inverse Heusler Fe₂CoSi
functional: DFT-PBE
maximum on-site magnetic moment: 2.64 Bohr magnetons
saturation magnetization: 1.31 T
magnitude of the spin polarisation P at the Fermi energy: 70 %
energetic preference for ferromagnetism over the lowest-lying alternative ordering: 121 meV per magnetic atom
experiment: saturation moment per atom = 1.3 μB (polycrystal, 1.8 K, SQUID magnetometry)

MgCrN₂ in I-42d, tetragonal
functional: DFT-PBE
maximum on-site magnetic moment: 1.52 Bohr magnetons
saturation magnetization: 0.47 T
magnitude of the spin polarisation P at the Fermi energy: 66 %
energetic preference for ferromagnetism over the lowest-lying alternative ordering: 15 meV per magnetic atom